{"formula": "TiNBr", "sg": "No. 166", "case": "under uniaxial strain of -3% in the [11-20] direction, other dimensions fixed", "xc": "r2SCAN+D3(BJ)", "remark": "without LO-TO splitting", "highest optical phonon frequency at Γ [1/cm]": 629}
{"formula": "Li2PbGeSe2S2", "sg": "Fmm2", "xc": "r²SCAN", "remark": "without LO-TO splitting", "highest optical phonon frequency at Γ [1/cm]": 385}
{"formula": "HfSe3", "sg": "No. 11", "case": "shear strain of +0.75% between the [100] and [010] directions", "xc": "rVV10", "lowest optical phonon frequency at Γ (imaginary shown as negative) [1/cm]": 42.97}
{"formula": "Sc2SnSb", "sg": "No. 166", "xc": "MACE-MPA-0 (machine-learned potential)", "remark": "without LO-TO splitting", "highest optical phonon frequency at Γ [1/cm]": 205}
{"formula": "CaCu2Sn", "sg": "P4/mmm", "xc": "r²SCAN", "DOS near E_F (about ±0.2 eV) [states/eV per atom]": 0.403, "⟨v_F⟩ [10⁵ m/s]": 8.308, "polarization-averaged intraband plasma energy [eV]": 7.226, "unscreened plasma energy in the basal plane [eV]": 5.855, "c-axis unscreened plasma energy [eV]": 9.385, "ρ × λ (directional average) [10⁻¹⁶ Ω m²]": 9.392}
{"formula": "La2ZnO2", "sg": "No. 139", "xc": "SevenNet-l3i5 (machine-learned potential)", "E_f [eV/atom]": -2.30}
{"formula": "YCo2SiAs", "sg": "No. 107", "xc": "r2SCAN+rVV10", "V/N [Å^3/atom]": 14.9}
{"formula": "A15 Nb3Rh", "case": "(111) biaxial strain, ε = -1%", "xc": "MS1", "V/N [Å^3/atom]": 16.7, "measured": "unstrained Nb3Rh (Pm-3n): volume = 16.73 Å³/atom (diffraction)"}
{"formula": "B2 VRu", "sg": "Pm-3m", "xc": "TM", "E_f [eV/atom]": -0.24}
{"formula": "AlHBr", "sg": "No. 12", "case": "fixed InHBr cell", "xc": "PBEsol", "lowest optical phonon frequency at Γ (imaginary shown as negative) [1/cm]": -98.91, "average high-frequency dielectric constant": 5.093, "directionally averaged long-wavelength refractive index": 2.257}
{"formula": "Hf2NbVN2", "sg": "No. 6", "xc": "SevenNet-l3i5 (machine-learned potential)", "polycrystalline shear modulus in the Voigt-Reuss-Hill approximation [GPa]": 76.77, "VRH-averaged elastic modulus E [GPa]": 206.7, "Poisson's ratio (Hill)": 0.346, "aggregate compressional wave velocity V_P [km/s]": 5.539, "v_t (polycrystal) [km/s]": 2.687, "Debye temperature from elastic constants [K]": 375.1}
{"formula": "BSi2As", "sg": "No. 122", "case": "(100) biaxial strain, ε = -0.5%", "xc": "r2SCAN+SOC", "E_strain [meV/atom]": 0.607, "average in-plane normal stress (+ tensile, − compressive) [GPa]": -1.208}
{"formula": "In5Ga2P3As4", "sg": "No. 160", "xc": "Hartree-Fock", "calculated smallest direct gap [eV]": 5.853}
{"formula": "α-Ti", "sg": "No. 194", "case": "shear strain of +5.4% between the [0001] and [11-20] directions", "xc": "WC", "DOS near E_F (about ±0.2 eV) [states/eV per atom]": 1.206, "⟨v_F⟩ [10⁵ m/s]": 2.546}
{"formula": "RbTlTe", "sg": "No. 160", "xc": "PBEsol", "harmonic average of the effective mass of holes over crystal directions [m_0]": 0.667, "polycrystalline shear modulus in the Voigt-Reuss-Hill approximation [GPa]": 5.56, "VRH-averaged elastic modulus E [GPa]": 14.70, "single-crystal elastic constant C11 [GPa]": 17.61, "single-crystal elastic constant C12 [GPa]": 9.10}
{"formula": "Ir2ZnZr", "sg": "No. 139", "xc": "PET-OMat-S (machine-learned potential)", "highest Γ-point phonon frequency of the simulation cell [1/cm]": 229.8}